Simulation summary

## CaNbP [P4/nmm]
r²SCAN results
volume: 20.1 Å³ per atom

## BaN2 [I4/mmm], in the unit cell of SrN2
r²SCAN results
density of states within about 0.2 eV of the Fermi level: 0.479 states/eV per atom

## KNaMg2As2 [P4mm]
r²SCAN results
calculated smallest direct gap: 1.550 eV

## Ta5V [Cmmm], +0.75% (010) biaxial strain
GGA-PBEsol results
volume: 17.1 Å³ per atom

## MnPt3 [Pm-3m], on the lattice of MnFe3
r²SCAN results
remark: without LO-TO splitting
top optical phonon: 293 cm⁻¹

## Mg2Al2Se3Te2 [P-3m1]
vdW-DF3-opt2 results
energy of formation: -0.90 eV per atom

## NaAgLi2ZrO4 [Cm]
RPA@r2SCAN results
remark: doubtful: the cell and its end members may not have kept one structure
energy of mixing from Na2Li2ZrO4 and Ag2Li2ZrO4 in the C2/m structure: 0.198 meV/atom

## Sr2CaMg3 [P4/mmm]
OFR2 results
density of states within about 0.2 eV of the Fermi level: 0.901 states/eV per atom

## In2PbBr6 [R3]
rVV10 results
volume: 35.5 Å³ per atom

## Cs3RbPd2Te4 [C2], 1 GPa
GGA-PBEsol results
remark: doubtful
static permittivity: 10.4

## SrCd2N2 [P-3m1]
HSEsol results
volume: 15.9 Å³ per atom

## AlSiCN [P3m1], uniaxially strained by -1.6% along [11-20]
r²SCAN results
lattice constant a: 3.086 Å
lattice constant c: 5.030 Å
density: 3.279 g/cm³
mean distance to the nearest neighbour: 1.840 Å
shortest distance from Al to its first shell of neighbours: 1.889 Å
longest distance from Al to its first shell of neighbours: 1.999 Å

## TiNbCr4 [F-43m]
PBEsol+DMFT results
largest lasting moment of a d shell in the paramagnet: 0.163 μB
largest instantaneous moment of a d shell: 1.995 μB
mass enhancement of the quasiparticles: 1.238

## BaTiS3 [Cmmm]
HSE results
density: 4.160 g/cm³
mean distance to the nearest neighbour: 2.552 Å
lattice constant a: 6.745 Å
lattice constant b: 14.06 Å
lattice constant c: 4.738 Å
mean distance from the Ti site to its 6 nearest neighbours: 2.416 Å

## YMgB4 [P6/mmm], 1 + 1 superlattice
MS-PBEl results
energy of formation: -0.32 eV per atom

## MoN2 [P-6m2], -2% biaxial strain in the (0001) plane
B1WC results
energy relative to the unstrained cell: 17.83 meV/atom
mean in-plane stress, positive in tension: -15.45 GPa

## Cu3Sn [I4/mmm]
HSE results
energy of formation: -0.02 eV per atom
observed: Cu3Sn (ε): formation enthalpy -30 kJ/mol

## Te [P3121], uniaxially strained by -1% along [0001]
GGA-PBEsol results
remark: doubtful: it relaxed to a cell whose proportions differ from the given one's by over 8%
volume: 32.1 Å³ per atom
observed: unstrained Te (P3121): volume 33.94 Å³/atom (diffraction)

## AgC2SeSO6F6 [P1]
rVV10 results
density of states within about 0.4 eV of the Fermi level: 0.159 states/eV per atom
shear modulus (Hill average): 6.08 GPa
Young's modulus (Hill average): 16.01 GPa
highest zone-centre vibration of the computed cell: 1176 cm⁻¹
energy of mixing from AgC2S2O6F6 and AgC2Se2O6F6 in the P-1 structure: -0.595 meV/atom
Poisson's ratio (Hill average): 0.316

## ScFe2In [Fm-3m]
SevenNet-0 (machine-learned potential) results
elastic constant C11: 98.83 GPa
elastic constant C12: 106.9 GPa
elastic constant C44: 4.22 GPa

## Al3NSb2 [I-4m2]
HSE results
calculated band gap: 0.00 eV

## Nb2Se3Te [P-6m2]
HSE06+D3(BJ) results
lowest optical phonon at the zone centre (negative if imaginary): 16.21 cm⁻¹

## La2GaAl2Ge [P-6m2], -0.5% (0001) biaxial strain
rev-vdW-DF2 results
calculated band gap: 0.00 eV

## KPS [P21/m]
GGA-PBEsol results
calculated smallest direct gap: 0.319 eV